DFT results

| formula | symmetry | system | method | remark | atomic volume [Å³ per atom] | experimental value |
|---|---|---|---|---|---|---|
| strontium titanate (SrTiO3) | P4mm, tetragonal | (001) biaxial strain, ε = +1.6% | r2SCAN | - | 12.2 | unstrained SrTiO3 (Pm-3m): volume = 11.91 Å³/atom (diffraction) |
| Ru11Rh | Amm2, orthorhombic | - | GFN1-xTB (tight binding) | - | 14.1 | - |
| V2CO | R-3m, rhombohedral | (0001) biaxial strain, ε = -3% | PBEsol | - | 8.7 | - |
| Ga2Al2SbAs3 | Amm2, orthorhombic | - | BLYP+D3(BJ) | - | 24.5 | - |
| In2PSb | P3m1, trigonal | at 3 GPa | PBEsol | - | 28.1 | - |
| PtTi3Si4 | Amm2 | - | MACE-MPA-0 (machine-learned potential) | - | 14.3 | - |
| Hf3ZrO8 | P-42m | -1% uniaxial strain along [001] | LDA | - | 10.5 | - |
| ZrTiS4 | P-3m1, trigonal | (0001) biaxial strain, ε = +1% | SevenNet-0+D3(BJ) (machine-learned potential) | - | 20.2 | - |
| TiF2Br2 | Cmmm, orthorhombic | (010) biaxial strain, ε = -1% | LDA | - | 22.4 | - |
| BaMg2Bi2 | P-3m1 | -1.5% biaxial strain in the (0001) plane | PBE+D3(BJ) | - | 32.7 | unstrained BaMg2Bi2 (P-3m1): volume = 33.63 Å³/atom (diffraction) |
| In4GaSb5 | R3m, rhombohedral | - | PET-MAD-S 1.6 (machine-learned potential) | - | 33.8 | - |
| TiOF2 | P4/mmm | at 1.5 GPa | LDA | - | 13.4 | - |
| ZrTiSi2 | Pmn21 | - | PBE | - | 16.3 | - |
| chalcopyrite CuAlSe2 | I-42d | - | CHGNet 0.3.0 (machine-learned potential) | - | 22.3 | volume = 21.54 Å³/atom (diffraction) |
| HfZr3O8 | P4/mmm, tetragonal | - | MACE-MPA-0 (machine-learned potential) | - | 11.3 | - |
| Ni3Cd3Te4 | Pm, monoclinic | - | PBEsol | - | 22.1 | - |
| Ge3SiO8 | R-3, rhombohedral | uniaxial strain ∥ [1-100]: -1.6% | rigid-ion Morse (force field) | - | 8.7 | - |
| Li6Ti2VF18 | P-3, trigonal | - | PBE+U | - | 11.1 | - |
| RuCoSi4 | R-3m | - | PBE | - | 14.0 | - |
| KBaI3 | P4/mbm, tetragonal | - | PBE | - | 55.8 | - |
| Na3TaNb2O9 | P-3m1, trigonal | (0001) biaxial strain, ε = +2% | SevenNet-l3i5 (machine-learned potential) | - | 13.1 | - |
| GeTaCSn | P3m1 | - | rev-vdW-DF2 | - | 19.1 | - |
| stannite copper cadmium tin selenide | I-42m, tetragonal | (001) biaxial strain, ε = -0.5% | PBEsol | - | 23.9 | unstrained Cu2CdSnSe4 (I-42m): volume = 24.26 Å³/atom (diffraction) |
| BaPt2Te3 | P41212 | - | PBE | - | 33.6 | - |
| ReMoO6 | P4/mmm | +1.6% biaxial strain in the (001) plane | PBE | - | 14.1 | - |
| Mg3FeTe4 | P-4m2, tetragonal | - | PET-OMat-S (machine-learned potential) | - | 33.1 | - |
| GaAl2Sb3 | P3m1, trigonal | - | LDA | - | 28.2 | - |
| tantalum phosphide (TaP) | P63/mmc, hexagonal | at 5 GPa | PBEsol | - | 15.1 | - |
| GaB5N5P | P3m1, trigonal | (0001) biaxial strain, ε = +2.4% | PET-OMat-S (machine-learned potential) | - | 8.0 | - |
| selenium (Se) | P3121, trigonal | (0001) biaxial strain, ε = -2% | PET-MAD-S 1.6+D3(BJ) (machine-learned potential) | doubtful: it relaxed to a cell whose proportions differ from the given one's by over 8% | 26.7 | unstrained Se (P3121): volume = 27.26 Å³/atom (diffraction) |
| Li2VCoS4 | C2/m, monoclinic | - | PBEsol | - | 14.4 | - |
| B3Al2P3As2 | Imm2, orthorhombic | - | PBEsol | - | 15.6 | - |